Task: estimate the r²SCAN result for Ti3Ta5V16 (space group P-43m) (remark: the magnetic order is undecided).
Answer: magnetic moment 0.2 μ_B/atom

Q: What does r²SCAN+U give for AgCuNiF6 (space group R3)?
A: The magnetic moment is 0.0 μ_B/atom.

Task: estimate the r²SCAN result for tetragonal NdMnSi (space group P4/nmm) (remark: 4f moments left out).
Answer: magnetic moment 0.0 μ_B/atom

Q: What does r²SCAN give for orthorhombic Na5GaO4 (space group Pmmn)?
A: The magnetic moment is 0.0 μ_B/atom.

Q: What does r²SCAN give for W3CrSi8 (space group P4/mmm)?
A: The magnetic moment is 0.0 μ_B/atom.

Task: estimate the GGA-PBE result for cubic Rh2Te (space group Fm-3m).
Answer: magnetic moment 0.0 μ_B/atom

Q: What does r²SCAN give for monoclinic silver(I) phosphate (Ag3PO4) (space group Cm)?
A: The magnetic moment is 0.0 μ_B/atom.

Q: What does r²SCAN+rVV10 give for orthorhombic La4BiO4Cl (space group Cmmm)?
A: The magnetic moment is 0.0 μ_B/atom.

Task: estimate the r²SCAN+rVV10 result for AsCl5 (space group Pmmn).
Answer: magnetic moment 0.0 μ_B/atom

Task: estimate the r²SCAN+rVV10 result for rhombohedral Ac2GeBr2 (space group R-3m).
Answer: magnetic moment 0.0 μ_B/atom

Task: estimate the r²SCAN+rVV10 result for monoclinic Rb3FeO3 (space group C2/m).
Answer: magnetic moment 0.0 μ_B/atom

Q: What does r²SCAN+D4 give for AsBr3Cl2 (space group P63/mmc)?
A: The magnetic moment is 0.0 μ_B/atom.

Q: What does GGA-PBE give for double perovskite lanthanum cobalt manganite (space group P21/c)?
A: The magnetic moment is 0.6 μ_B/atom.
Experimentally, it has a saturation moment per atom of 0.568 μB (powder, 5 K, vibrating-sample magnetometry at 5 T).

Q: What does r²SCAN give for tetragonal Yb7Pb3O2 (space group I4/mmm)?
A: The magnetic moment is 0.1 μ_B/atom.

Q: What does r²SCANh give for rhombohedral magnesium silicon nitride (MgSiN2) (space group R-3m)?
A: The magnetic moment is 0.0 μ_B/atom.

Task: estimate the HSE result for orthorhombic calcium silicon nitride (CaSiN2) (space group P212121).
Answer: magnetic moment 0.0 μ_B/atom

Q: What does r²SCAN give for Na3Au3Sb2 (space group R-3m)?
A: The magnetic moment is 0.0 μ_B/atom.

Task: estimate the r²SCAN+rVV10 result for rhombohedral Hg3Te2At2 (space group R-3m).
Answer: magnetic moment 0.0 μ_B/atom

Task: estimate the r²SCAN result for trigonal Ni4Al5Si (space group P3m1).
Answer: magnetic moment 0.0 μ_B/atom

Q: What does r²SCAN+rVV10 give for orthorhombic NbSeBr (space group Imm2)?
A: The magnetic moment is 0.0 μ_B/atom.

Task: estimate the r²SCAN+rVV10 result for orthorhombic CsInSn2Br6 (space group Pmc21).
Answer: magnetic moment 0.0 μ_B/atom

Task: estimate the r²SCAN result for orthorhombic neodymium manganite (remark: 4f moments left out).
Answer: magnetic moment 0.8 μ_B/atom

Task: estimate the r²SCAN result for Zr3Ni4Sb4 (space group I-42m).
Answer: magnetic moment 0.0 μ_B/atom

Q: What does r²SCAN+rVV10 give for CsBCl4 (space group Pnma)?
A: The magnetic moment is 0.0 μ_B/atom.